{"compound": "InSiO3", "space_group": "P-31m", "method": "r2SCAN+D4", "calculated energy band gap [eV]": 3.64}
{"compound": "Cd3S2Te", "space_group": "Fdd2, no. 43", "method": "HISS+SOC", "calculated energy band gap [eV]": 1.89}
{"compound": "ordered BaCaZn0.5Cd0.5", "space_group": "Pm, no. 6", "method": "HSE06", "calculated energy band gap [eV]": 0.00}
{"compound": "Bi4SeS2", "space_group": "C2/m", "method": "HSE06+D3(BJ)", "calculated energy band gap [eV]": 0.00}
{"compound": "SnNiBaGe2", "space_group": "I4mm, no. 107", "method": "r2SCAN", "calculated energy band gap [eV]": 0.00}
{"compound": "In2PdMg5", "space_group": "I4/mmm, no. 139", "method": "HSE12s", "calculated energy band gap [eV]": 0.00}
{"compound": "ZrNi2Ge2", "space_group": "P4/nmm, no. 129", "method": "HSE06", "calculated energy band gap [eV]": 0.00}
{"compound": "Pt3Ni", "system": "(100) film, about 8 Å thick, with Co for the outermost Ni", "method": "HISS", "calculated energy band gap [eV]": 0.00}
{"compound": "AgPdY2(110) surface", "space_group": "P4/mmm, no. 123", "system": "14.9 Å thick", "method": "HSE06", "calculated energy band gap [eV]": 0.00}
{"compound": "MgGeO3", "space_group": "P2_1/m, no. 11", "method": "mTASK", "calculated energy band gap [eV]": 5.67, "experimental value": "MgGeO3 (Pbca): optical gap = 5.68 eV (polycrystal, 295 K, diffuse reflectance)"}
{"compound": "BiLuSr2O6(010) surface", "space_group": "P2_1/c, no. 14", "system": "11.9 Å thick", "method": "HSE12s+SOC", "calculated energy band gap [eV]": 2.70}
{"compound": "Ag4CuIn", "space_group": "P3m1", "system": "(11-20) surface, 7.3 Å film", "method": "HSE06", "calculated energy band gap [eV]": 0.00}
{"compound": "V5W2Cr", "space_group": "I4/mmm", "system": "(100) surface, 10.6 Å film", "method": "HISS", "calculated energy band gap [eV]": 0.00}
{"compound": "MgNbCo2", "system": "(110) film, about 11 Å thick", "method": "HSEsol", "calculated energy band gap [eV]": 0.00}
{"compound": "Ga2Se3", "space_group": "C2/m", "system": "sheet, 2 layers", "method": "HISS", "calculated energy band gap [eV]": 2.35, "experimental value": "bulk Ga2Se3 (β, Cc): band gap = 1.96 eV (300 K, indirect, electroabsorption)"}
{"compound": "Mn3Pt", "space_group": "Pm-3m", "system": "(111) surface, 4.1 Å film", "method": "PBEsol", "calculated energy band gap [eV]": 0.00, "experimental value": "bulk Mn3Pt (cubic L1_2, Pm-3m): band gap = 0 eV (metallic, no gap)"}